UIr2Si2 (space group I4/mmm) by r2SCAN meta-GGA → density of states within about 0.4 eV of the Fermi level 0.429 states/eV per atom, largest spin moment on one atom 2.372 μB; vs experiment: UIr2Si2 (CaBe2Ge2 type, P4/nmm): ordered moment 0.1 μB (for U, neutron diffraction)
rock salt HfN by r2SCAN meta-GGA → density of states within about 0.2 eV of the Fermi level 0.293 states/eV per atom, mean Fermi velocity 11.21 10⁵ m/s, shear modulus (Hill average) 170.8 GPa, Young's modulus (Hill average) 428.8 GPa, elastic constant C11 630.3 GPa, elastic constant C12 122.8 GPa; vs experiment: shear modulus 174 GPa (rock salt), Young's modulus 411 GPa (rock salt), C11 679 GPa (295 K, neutron scattering), C12 119 GPa (rock salt)
Cd8S6TeSe (space group Pm, monoclinic) by Stillinger-Weber (force field) (remark: without LO-TO splitting) → highest zone-center phonon 375 cm⁻¹
C2H2Cl4 (space group P21/c), at 2 GPa by GW (G0W0 from r2SCAN) → theoretical band gap 8.08 eV
L12 Pt3Ti, +1% [001] uniaxial strain by GGA-PBEsol (remark: doubtful) → density of states within about 0.2 eV of the Fermi level 0.455 states/eV per atom
ZnSnSi2O6 (space group R3, rhombohedral), using the SnZnGe2O6 cell parameters by r2SCAN+rVV10 → theoretical smallest direct gap 3.299 eV
YbAg2 (space group Fd-3m) by GGA-PBEsol → bulk modulus 69 GPa
Sn2Cu2Ag4SOTe6 (space group Cm, monoclinic) by r2SCAN meta-GGA → volume 27.0 Å³ per atom
C8H12N4 (space group P-1), +1.2% uniaxial strain along [001] by rVV10 → volume 9.3 Å³ per atom; vs experiment: unstrained C8H12N4 (P-1): volume 9.86 Å³/atom (183 K, diffraction)
CdRbSbCl6 (space group P312, trigonal), under biaxial strain of +1.2% in the (0001) plane by MACE-MPA-0 (machine-learned potential) → energy relative to the unstrained cell 0.873 meV/atom, mean in-plane stress, positive in tension 0.337 GPa
In3Zn2MgBa6 (space group Immm, orthorhombic) by PET-OMat-S (machine-learned potential) → formation energy -0.29 eV per atom
GaSCl (space group R3m, rhombohedral) by rev-vdW-DF2 → volume 23.4 Å³ per atom
BaCuSO (space group Pmmm), +0.75% uniaxial strain along [001] by PBEsol+DMFT → largest lasting moment of a d shell in the paramagnet 0.007 μB, largest instantaneous moment of a d shell 0.362 μB, mass enhancement of the quasiparticles 1.001
HCl (space group Pnma, orthorhombic) by SCAN → hole mass (harmonic mean over directions) 1.994 m_e
AlCsAsH (space group P3m1, trigonal), under biaxial strain of +0.8% in the (0001) plane by r2SCAN meta-GGA → electron effective mass 0.20 electron masses
BaSiP2O8 (space group C2/m) by mTASK → electron effective mass 0.56 electron masses
PdCo2GeSi2 (space group P4/mmm, tetragonal) by RPA@PBEsol (remark: doubtful: it includes the strain energy of another functional's geometry) → formation energy -0.12 eV per atom
MgBaAsO4F (space group C2/c, monoclinic) by GGA-PBEsol → volume 14.2 Å³ per atom
Sn4AgPd (space group P4/mmm, tetragonal) by r2SCAN meta-GGA → bulk modulus 74 GPa
ZrNBr (space group R-3m) by SCAN+rVV10 → theoretical band gap 1.73 eV
Ta4SrO11 (space group P6322, hexagonal), 12 GPa by ωB97X → theoretical band gap 10.52 eV
MnGe (space group P6/mmm, hexagonal) by GGA-PBEsol → magnetic moment 0.90 μB per atom; vs experiment: MnGe (B20, P213): saturation moment per atom 0.95 μB (in a saturating field, 5 K, approximate; field-induced technical saturation above about 13 T, helimagnet, magnetization curves)
HfTiNi2Si2 (space group Amm2) by SevenNet-l3i5 (machine-learned potential) (remark: doubtful: it relaxed to a cell whose proportions differ from the given one's by over 8%) → shear modulus (Hill average) 40.33 GPa, Young's modulus (Hill average) 112.0 GPa, Poisson's ratio (Hill average) 0.388, longitudinal speed of sound in a polycrystal 5.362 km/s, transverse speed of sound in a polycrystal 2.293 km/s, elastic Debye temperature 316.9 K
InAl4P2Sb3 (space group Imm2, orthorhombic), +0.75% [001] uniaxial strain by GGA-PBEsol → hole mass (harmonic mean over directions) 0.191 m_e, energy relative to the unstrained cell 0.264 meV/atom, uniaxial stress, positive in tension 0.436 GPa
Y2Nb2CSi2 (space group C2/m) by OFR2 → density of states within about 0.2 eV of the Fermi level 0.638 states/eV per atom
C3H6O (space group P21/c, monoclinic), 1.5 GPa by DFT-LDA → hole mass (harmonic mean over directions) 4.463 m_e
Lu4AsTe3 (space group Cmmm, orthorhombic), using the Sc4AsTe3 cell parameters by r2SCAN meta-GGA → density of states within about 0.2 eV of the Fermi level 0.337 states/eV per atom
ScOF (space group Pmmn, orthorhombic) by rev-vdW-DF2 → theoretical band gap 4.50 eV
AlIrTiMg (space group F-43m, cubic) by B1WC → theoretical band gap 1.77 eV
Rh3PO7 (space group R3m) by SevenNet-0 (machine-learned potential) (remark: without LO-TO splitting) → highest zone-center phonon 1082 cm⁻¹
HfSrO3 (space group P63mc, hexagonal), 15 GPa by HSEsol → volume 13.3 Å³ per atom
Mo3Au5 (space group Pmm2) by GGA-PBEsol → density of states within about 0.2 eV of the Fermi level 0.519 states/eV per atom